Simulation summary

compound; symmetry; system; expt.; theory; remark; result
ZnCoNiSi; F-43m, cubic; at 6 gigapascals; -; DFT-PBE; -; "DOS at the Fermi level 0.694 states/eV per atom; ⟨vF⟩ 4.566 10⁵ m/s"
ordered Sn0.25Si0.75O2; C2, monoclinic; ε_biax = -2% in the (001) plane; -; DFT-PBE; doubtful; hole effective mass mh* harmonically averaged over directions 4.059 m₀
cubic barium disilicide; -; -; BaSi2 (P-3m1): volume 25.20 Å³/atom (diffraction); PET-OMat-S (machine-learned potential); -; average volume per atom 26 Å³/atom
Ti2CaS4; Fd-3m, cubic; -; -; DFT (LDA); doubtful: it includes the strain energy of another functional's geometry; ΔE (vs. P2/m phase) 237.8 meV atom⁻¹
ordered In0.125Al0.875; P4/mmm, tetragonal; -; -; optB86b-vdW; -; electronic density of states near the Fermi level (within about 0.2 eV) 0.385 states/eV per atom
PbSi4CGe4; Imm2, orthorhombic; ε_biax = +1% in the (001) plane; -; DFT-PBE; doubtful; electronic density of states near the Fermi level (within about 0.2 eV) 0.119 states/eV per atom
MnS2; Pnnm; +1.5% biaxial strain in the (001) plane; unstrained MnS2 (Pa-3): ordered moment 5 μB (for Mn, 4.2 K); DFT-PBE; -; "largest local magnetic moment (spin contribution) 1.364 μB; elastic strain energy 5.452 meV atom⁻¹; mean in-plane stress σ∥ (positive = tensile) 4.142 GPa"
WSn3STe7; Pm; on the lattice of WMo3STe7; -; r2SCAN+rVV10; -; electronic density of states near the Fermi level (within about 0.4 eV) 0.455 states/eV per atom
WMg6TeO12; R-3, rhombohedral; -; -; DFT-r2SCAN; -; E_f -2.6 eV atom⁻¹
NiIr2HfSi4; Pm, monoclinic; -; -; PET-OMat-S (machine-learned potential); -; bulk modulus K 165 GPa
MoTaC2; P-6m2, hexagonal; -; -; AM05; -; "electronic density of states near the Fermi level (within about 0.2 eV) 0.430 states/eV per atom; ⟨vF⟩ 5.848 10⁵ m/s"
SnHf2Pb3O9; P4/mmm, tetragonal; -; -; SevenNet-l3i5 (machine-learned potential); -; E_f -2.2 eV atom⁻¹
LiPN2; I-42d, tetragonal; ε_biax = -0.5% in the (001) plane; -; HSE06@PBE; -; calculated VBM–CBM gap 5.1 eV
MoSTe; R3m, rhombohedral; ε_biax = +2.4% in the (0001) plane; -; PBE+D3(BJ); -; "elastic strain energy 14.14 meV atom⁻¹; mean in-plane stress σ∥ (positive = tensile) 4.648 GPa"
ordered Sc0.5In0.5N; P3m1, trigonal; at 5 gigapascals; -; DFT-PBEsol; -; average volume per atom 14 Å³/atom
lonsdaleite (carbon); P63/mmc, hexagonal; -; C (diamond, Fd-3m): electron mass 0.386 m_e (single crystal, conductivity, time-resolved cyclotron resonance); DFT-PBE; -; electron effective mass 0.38 m₀
Cu5W; P6322, hexagonal; -; -; PET-MAD-S 1.6 (machine-learned potential); -; E_f 0.4 eV atom⁻¹
ordered Mg0.25Zn0.75O; P-4m2, tetragonal; ε_[110] = +4.5%, uniaxial; -; MACE-MPA-0 (machine-learned potential); -; min. optical phonon freq. at Γ (imag. as negative) 101.5 1/cm
InAlN2; P3m1; -; Al0.5In0.5N (alloy, wurtzite, P63mc): optical gap 2.56 eV (film, sputtered on sapphire, degenerate n-type 10^20-10^21 cm-3, Burstein-Moss shifted); DFT-HSE06; -; calculated smallest direct gap 2.096 eV
ZnPbI4; P3m1, trigonal; ε_biax = +1.2% in the (0001) plane; -; PBE+D3(BJ); -; "lattice parameter a 4.273 angstrom; lattice constant c 13.87 angstrom; ρ 5.906 g/cm^3; ⟨dNN⟩ 3.058 angstrom; minimum first-shell coordination distance d_min of Pb 3.203 angstrom; longest Pb bond length in the first coordination shell 3.204 angstrom"
ordered In0.8Al0.2P; R3m, rhombohedral; -; -; GFN1-xTB (tight binding); -; "polycrystalline shear modulus in the Voigt-Reuss-Hill approximation 26.45 GPa; polycrystalline Young's modulus (Hill) 70.20 GPa; c11 106.0 GPa; c12 50.94 GPa; c13 44.20 GPa; c33 117.3 GPa"
MnFe6Pd; P4/mmm; -; -; DFT-PBEsol; -; "ρ 8.848 g/cm^3; ⟨dNN⟩ 2.452 angstrom; lattice parameter a 4.031 angstrom; lattice constant c 5.735 angstrom; mean Pd-site bond distance (CN = 8) 2.517 angstrom"
Co2Au3; R-3m; -; -; EAM (force field); -; min. optical phonon freq. at Γ (imag. as negative) 40.29 1/cm
YGaN2; R-3m; -; -; PET-MAD-S 1.6 (machine-learned potential); -; E_f -1.0 eV atom⁻¹